Nb1 Ru2 Ti1(110) surface (P4/mmm), film 8.6 angstroms in thickness by PBE (remark: doubtful: it includes the strain energy of another functional's geometry) => γ_surf 2.18 J m-2
Ce3 O8 Zr1 (Pm3̄m) by r2SCAN => V/N 12.8 A^3/atom
diamond cubic Si(001) surface (Fd3̄m), H-passivated thin film, t = 8.2 Å by HSE06 => ionization potential 5.60 eV
Cl4 Cs2 Hg1 (P2₁) by PBEsol => conduction-band effective mass 0.62 mₑ
Pt3Se5S, sheet by r2SCAN (remark: doubtful) => ionization potential 6.19 eV
Gd1 N1(001) surface (Fm3̄m), film 5.0 angstroms in thickness by PBE => vacuum work function 2.38 eV
Al1 O3 Y1(112̄0) surface (R3̄c), film 10.5 angstroms in thickness by LDA => E_vac − E_CBM 2.89 eV
zinc blende InN, tin substituting for indium (SnIn), substituted fraction x = 1/16 by PBEsol (remark: doubtful) => substitution energy -0.10 eV
Al1 Ga2 In1 O6 (R3), neutral oxygen vacancy defect (VO) (site 1 of 2), 40-site supercell, all Δμ = 0 relative to the elemental phases by PBEsol => formation energy E_f 4.18 eV
CuZnSe2 (R3m), (11-20) surface, 4.0 Å film by PBE => γ_surf 0.30 J m-2
S1 Se3 Sn1 Zr1 (Cm), two-dimensional (2D) nanosheet, 2-layer-thick film by PBE+D3(BJ) => calculated minimum direct band gap 0.866 eV
hexagonal LaCl₃ (P6₃/m) by vdW-DF-cx => calculated VBM–CBM gap 3.87 eV [observed: optical gap = 6.53 eV (10 K, luminescence excitation spectrum)]
Al2 Ga1 In3 Sb6 (P3m1), neutral indium vacancy defect (VIn) (site 1 of 3), 36-atom host supercell by PBEsol (remark: doubtful: the moment doesn't fit the electron count, so bands are partly filled on this k-mesh) => calculated HOMO-LUMO gap 0.000 eV
Mo2Au (P-3m1) by EAM (force field) => shear modulus (VRH average) 78.72 GPa, aggregate Young's modulus Y (VRH) 209.6 GPa, highest Gamma-point phonon wavenumber of the calculated cell 225.1 cm⁻¹, Poisson's ratio from the Hill-averaged bulk and shear moduli 0.332, longitudinal wave velocity of the polycrystalline aggregate 4.891 km s⁻¹, polycrystalline transverse sound velocity 2.455 km s⁻¹
HgZn2S2Se (Imm2), (100) surface, 5.9 Å film by PBEsol => ionization potential 5.73 eV
In1 N4 Sc3 (R3̄m), neutral indium vacancy defect (VIn), 32-site supercell, all Δμ = 0 relative to the elemental phases by PBEsol => formation energy E_f 4.90 eV
In5 P2 Sb3(100) surface (Imm2), film 8.9 angstroms in thickness by PBEsol => ionization potential 4.82 eV
WTeS (C2/m), sheet, 1 layer by HSE06@PBE => calculated minimum direct band gap 1.913 eV
Al1 B2 N3, two-dimensional (2D) nanosheet by PET-MAD-S 1.6 (machine-learned potential) (remark: doubtful: the cell and its end members may not have kept one structure) => mixing energy relative to isostructural BN and AlN sheets 108.9 meV/atom
Cd2 Hg1 S2 Se1 (P3m1) by r2SCAN+D3(BJ) => calculated VBM–CBM gap 0.44 eV
wurtzite SiC(101̄0) surface, H-passivated thin film, t = 8.0 Å by PET-MAD-S 1.6 (machine-learned potential) => surface formation energy with respect to the bulk and H₂ molecules 0.088 J m-2
Mn1 Mo1(010) surface (Cmmm), film 8.5 angstroms in thickness by PBEsol => vacuum work function 4.72 eV
CoNiCuAl3 (Amm2), (010) surface, 4.1 Å film by r2SCAN => average nearest-neighbor distance 2.455 Å, slab thickness between the outermost nuclei 2.308 Å, closest atom–atom distance 2.394 Å
O2 Zr1 (Pca2₁), sulfur substituting for oxygen (SO) (3-fold site), substituted fraction x = 1/16 by HSE06@PBE => calculated maximum gap around the Fermi energy 4.575 eV, calculated HOMO-LUMO gap 4.575 eV [observed: undoped O2 Zr1 (phase not stated): band gap = 5.8 eV]
As3 Ga2 In1(100) surface (I4̄m2), film 8.3 angstroms in thickness by r2SCAN => ionization potential 5.10 eV
O3-KCrS₂ by LDA => calculated maximum gap around the Fermi energy 0.802 eV, calculated HOMO-LUMO gap 0.802 eV
As1 Ba1 P1 Rh2 (I4mm) by PET-MAD-S 1.6 (machine-learned potential) => V/N 20.7 A^3/atom
Be5O4S (R3m), Se substituting for S, 1 in 4 by rSCAN (remark: doubtful: it includes the strain energy of another functional's geometry) => substitution energy 2.10 eV
Se8 Sn3 Zr1 (P3̄m1), sulfur substituting for selenium (SSe) (next to 3 Sn), substituted fraction x = 1/24 by optB88-vdW => substitution energy -0.23 eV
Ba2 Cu3 La1 O7 (Pmmm), nitrogen substituting for oxygen (NO) (site 4 of 4), substituted fraction x = 1/14 by PBE (remark: doubtful) => N(E) within ~0.4 eV of E_F 0.450 states/eV per atom
Co1 Mg1 O6 Ti2 (R3) by PBE => V/N 10.4 A^3/atom
Mg3Sb2 (P-3m1), Ag substituting for Mg (6-fold site), under -1.5% of biaxial strain in the (0001) plane, 1 in 27 by HSE06 (remark: doubtful) => net spin magnetic moment per cell 1 μB